Calculated properties

With PBEsol, we obtain for Cd2HgS3 (I-4m2) a cell volume per atom of 25.0 Å3/atom.
With PET-OMat-S (machine-learned potential), we obtain for Ta$_3$Nb$_2$C$_5$ (C2/m) (+2.4% biaxial strain in the (001) plane) a cell volume per atom of 11.7 Å3/atom.
In the lab, Si (Fd-3m) shows a volume of 20.02 Å³/atom (298 K, diffraction). With PBE, we obtain for c-Si a cell volume per atom of 20.4 Å3/atom.
Calculations on MoGe (P2$_1$3) with PBE yield a cell volume per atom of 15.6 Å3/atom.
Calculations on CsBi$_2$ (Fd-3m) with PBE yield a cell volume per atom of 39.7 Å3/atom.
With PET-OMat-S (machine-learned potential), we obtain for Pb3CdS4 (R-3m) a cell volume per atom of 25.4 Å3/atom.
Calculations on CrGeO4 (Cmmm) with PBE yield a cell volume per atom of 9.8 Å3/atom.
Calculations on TaVN2 (Pmm2) with PBE yield a cell volume per atom of 9.9 Å3/atom.
Calculations on W$_6$PtAl (Pm-3) with MACE-MPA-0 (machine-learned potential) yield a cell volume per atom of 15.7 Å3/atom.
Calculations on TaNbSb2 (Imm2) with PET-MAD-S 1.6 (machine-learned potential) yield a cell volume per atom of 21.4 Å3/atom.
Calculations on In$_5$P$_2$As$_2$Sb (I-4m2) with MACE-MPA-0 (machine-learned potential) yield a cell volume per atom of 29.6 Å3/atom.
Calculations on TiNbC$_2$ (P4/mmm) (at 4.5 GPa) with revPBE yield a cell volume per atom of 10.7 Å3/atom.